Calculated properties

PET-OMAD-S (machine-learned potential) gives tetragonal CuKO (I4/mmm) a modulus of rigidity (Hill average) of 16.85 GPa, a polycrystalline Young's modulus (Hill) of 43.47 GPa, an elastic stiffness c11 of 65.64 GPa, an elastic stiffness c12 of 31.69 GPa, an elastic stiffness c13 of 15.12 GPa and an elastic stiffness c33 of 59.01 GPa.
GW (G₀W₀@LDA) gives CaC2-I (I4/mmm) a calculated electronic band gap of 3.3 eV.
PBEsol gives CsRbBr2 (P4/mmm) (on the lattice of CsRbCl2) a conduction-band effective mass of 0.36 m₀.
PBEsol predicts that cubic FeNi (Pm-3m) has a total magnetic moment per atom of 1.7 μ_B/atom. Experiment gives Fe0.5Ni0.5 (alloy, Fm-3m) a saturation moment per atom of 1.56 μB (single crystal, 300 K, disordered, volume magnetization).
rev-vdW-DF2 predicts that Sc4Se3S (Pm-3m) (remark: doubtful) has a DOS near E_F (about ±0.2 eV) of 0.542 states/eV per atom.
PET-MAD-S 1.6 (machine-learned potential) predicts that rhombohedral PbMgSSe (R3m) has a modulus of rigidity (Hill average) of 32.87 GPa, a polycrystalline Young's modulus (Hill) of 83.01 GPa, an elastic stiffness c11 of 96.06 GPa, an elastic stiffness c12 of 36.30 GPa, an elastic stiffness c13 of 39.15 GPa and an elastic stiffness c33 of 103.8 GPa.
PBE+U predicts that orthorhombic Nb2Cr2MgO9 (Cmc21) has a cell length a of 23.95 angstrom, a b of 5.308 angstrom and a c lattice constant of 5.408 angstrom.
r2SCAN predicts that tetragonal Ge2TiSiN4 (I-4) has a density of 4.357 g cm⁻³, an average nearest-neighbor distance ⟨d_NN⟩ of 1.917 angstrom, a cell length a of 4.961 angstrom, a c lattice constant of 8.587 angstrom and a mean distance d_avg of the 4 nearest atoms from the Ti site of 1.924 angstrom.
GFN1-xTB (tight binding) gives orthorhombic AlB7N8 (Pmm2) (under 1 GPa) a V/N of 10 Å3/atom.
PBEsol predicts that tetragonal RuTiBa2O6 (P4/mmm) ((001) biaxial strain, ε_∥ = -1.5%, ε_⊥ = 0) (remark: doubtful) has a largest single-site spin moment (m_max) of 0.101 μB.
PBEsol predicts that Mn3Fe3SnGe (P-6m2) (at 10 GPa) has a dilatation ΔV/V of -4.782 %.
LDA predicts that orthorhombic Co3Fe (Cmmm) (biaxial ε_∥ = +2.4%, (001) plane) has a V/N of 10 Å3/atom.
HSE06@PBE predicts that rhombohedral potassium yttrium tetrafluoride (KYF4) (R-3m) (strained +1.5% in shear between [0001] and [1-100]) has a calculated direct gap E_g,dir of 9.248 eV.
PBEsol gives D022 vanadium trialuminide (remark: without LO-TO splitting) a top zone-centre optical mode of 392 cm⁻¹.
PBE predicts that 3C-SiC (F-43m) has a modulus of rigidity (Hill average) of 189.8 GPa, a polycrystalline Young's modulus (Hill) of 439.5 GPa, an elastic stiffness c11 of 389.1 GPa, an elastic stiffness c12 of 126.5 GPa and an elastic stiffness c44 of 243.1 GPa. In experiments on it, the shear modulus is 192 GPa (zinc blende (3C, beta), quoted earlier experiment), the Young's modulus is 440 GPa (3C), the C11 is 390 GPa (cubic), the C12 is 142 GPa (cubic) and the C44 is 251 GPa (3C, Brillouin spectroscopy).
PBE predicts that tetragonal TaGaBa2O6 (P4/mmm) has a density of 7.569 g cm⁻³, an average nearest-neighbor distance ⟨d_NN⟩ of 2.157 angstrom, a cell length a of 4.051 angstrom, a c lattice constant of 8.306 angstrom and a mean distance d_avg of the 5 nearest atoms from the Ta site of 2.005 angstrom.